{"compound": "Ba2CaZn3O3S3", "space_group": "No. 146", "system": "(0001) biaxial strain, ε = -3%", "method": "r²SCAN", "remark": "without LO-TO splitting", "highest Γ-point phonon frequency [cm⁻¹]": 554}
{"compound": "CuVN2", "space_group": "R-3m", "method": "TM", "density of states N(E) averaged over approximately E_F ± 0.2 eV [states/eV per atom]": 0.445, "avg. Fermi velocity v_F [10⁵ m/s]": 2.279}
{"compound": "SnTiS2Se2", "space_group": "No. 5", "method": "PET-OMAD-S (machine-learned potential)", "remark": "doubtful: it relaxed to a cell whose proportions differ from the given one's by over 8%; without LO-TO splitting", "highest Γ-point phonon frequency [cm⁻¹]": 427}
{"compound": "Li2AcInSe3S", "space_group": "Cm", "method": "r²SCAN", "volume per atom [Å³/atom]": 24.5}
{"compound": "ilmenite-type ZnSiO3", "method": "r2SCAN+D3(BJ)", "low-frequency dielectric constant": 12.0}
{"compound": "BaPt4In", "space_group": "No. 216", "method": "rSCAN", "remark": "doubtful: it includes the strain energy of another functional's geometry", "ΔH_f [eV/atom]": -0.59}
{"compound": "FeIr4", "space_group": "No. 166", "method": "HSE03", "net spin moment [μB per atom]": 0.72}
{"compound": "HfZr2S4Se2", "space_group": "No. 8", "method": "LDA", "calculated E_g [eV]": 0.32}
{"compound": "Zr2N2Te", "space_group": "No. 194", "method": "SevenNet-0 (machine-learned potential)", "bulk modulus B_0 [GPa]": 126}
{"compound": "BN", "space_group": "No. 42", "method": "evGW0@r2SCAN", "calculated minimum direct band gap [eV]": 6.691, "observed": "BN (hexagonal (h-BN), P63/mmc): smallest direct gap = 6.4 eV (film, 300 K, photocurrent spectroscopy)"}
{"compound": "Cu2InAlSe3S", "space_group": "P1", "method": "HSE06", "avg. distance from Se to its 4 NNs [Å]": 2.480}
{"compound": "Au3Ag2", "space_group": "No. 12", "system": "4 GPa", "method": "WC", "density of states N(E) averaged over approximately E_F ± 0.2 eV [states/eV per atom]": 0.253}
{"compound": "PdAuPtSn2", "space_group": "No. 156", "system": "at the lattice parameters of PdAuNiSn2", "method": "HSE06", "frequency of the lowest Γ-point optical mode (negative values denote imaginary frequencies) [cm⁻¹]": 52.19}
{"compound": "Ca3MgO4", "space_group": "Cmmm", "system": "-1.6% uniaxial strain along [001]", "method": "BEEF-vdW", "E_strained − E_unstrained [meV/atom]": 2.036, "axial stress under uniaxial loading (tensile positive) [GPa]": -2.955}
{"compound": "TiNb2Mo3", "space_group": "No. 65", "method": "PBEsol", "remark": "without LO-TO splitting", "highest Γ-point phonon frequency [cm⁻¹]": 249}
{"compound": "Ti7NbC4", "space_group": "R3m", "method": "MACE-MPA-0 (machine-learned potential)", "volume per atom [Å³/atom]": 13.4}